Zn2BaSb2 (Pnma)
functional: r2SCAN
elongation of the Wulff polyhedron: 1
flatness of the minimum-surface-energy crystal shape: 1.049
proportion of the equilibrium particle surface occupied by the dominant facet type: 25 %
mean surface energy of the equilibrium morphology: 0.52 J/m²
energy of formation of a 5 nm nanocrystal: -0.560 eV atom⁻¹
Wulff shape sphericity Ψ: 0.96

K3EuP2O8 (P2_1/m)
functional: r2SCAN
calculated bandgap energy: 0.5 eV

CrScMgS4 (Imma), neutral vacancy on the Cr sublattice, Cr-rich
functional: r2SCAN
defect formation energy: 6.2 eV

RuMo2Nb3 (Cmmm)
functional: r2SCAN
calculated density: 9.66 g/cm3
E_hull (compound itself excluded from the hull): 3 meV atom⁻¹
E_coh: 6.38 eV atom⁻¹
N(EF): 0.57 per eV per atom

CuLaSb2 (102) surface (P4/nmm)
functional: r2SCAN
surface formation energy: 0.7 J/m²

CuYBaSe3 (Cmcm)
functional: HSE06
calculated bandgap energy: 1.8 eV

Nd3Se4 (I-43d)
functional: r²SCAN+rVV10
atomic volume: 25 Å^3/atom

AuNb6Sb (111) surface (Pm-3)
functional: r2SCAN
workfunction: 4.0 eV

Zn5TeSe4 (I-4)
functional: derived from HSE06, and from the study of doping limits (r²SCAN, against HSE06's band edges)
Fermi energy range ΔEF between the two doping limits: 2.66 eV

TcNi (P4/mmm)
functional: r²SCAN, from the Fermi surface
average unscreened plasma frequency: 6.89 eV

ScSbO3 (Pmmn)
functional: G0W0 with the Bethe-Salpeter equation (from r²SCAN)
remark: estimated for the indirect exciton, with the direct one at 3.62 eV
calculated optical gap E_opt from G_0W_0 plus the Bethe-Salpeter equation: 3.45 eV

C40 chromium disilicide (P6_222)
functional: LDA
bulk modulus B: 220 GPa
lab value: bulk modulus = 172 GPa (single crystal)

AlMg2AgS4 (Pmn2_1)
functional: DD-r²SCANH with spin-orbit coupling
DD-r2SCANH minimum direct gap minus fundamental gap: 0.10 eV

MnCa5O6 (C2/m)
functional: r²SCAN+U
magnetic moment per atom: 0.0 Bohr magnetons per atom

Al2Ca4Si2O11 (C2)
functional: r²SCAN+rVV10
bulk modulus B: 158 GPa

SnIrLa3 (101) surface (Pnma)
functional: r2SCAN
surface formation energy: 0.8 J/m²

InNi6Te2 (I4mm)
functional: LDA
heat of formation: -0.2 eV atom⁻¹

B2Te3 (Imm2)
functional: r²SCAN+rVV10
atomic volume: 22 Å^3/atom

RuSr2N2 (I4/mmm)
functional: r²SCAN+rVV10
elastic shear modulus: 40 GPa
Young's modulus: 103 GPa

U3Sr4BaO14 (Cmce)
functional: HSE06
heat of formation: -3.3 eV atom⁻¹

SrZrO3 (Cmcm)
functional: HSE06
calculated minimum direct band gap: 5.12 eV

Bi2BaO6 (P-31m), K dopant on a Ba site
functional: the study of a defect (r²SCAN, against HSE06's band edges, with one trapped carrier's self-interaction removed)
E_form (mid-gap Fermi level, growth conditions favoring the defect): 2.01 eV

MgAg2SiSe4 (Pmn2_1)
functional: r²SCAN+rVV10
heat of formation: -0.6 eV atom⁻¹

Ga9Pt2Ho3 (Immm)
functional: r2SCAN
remark: 4f levels left out
calculated bandgap energy: 0.0 eV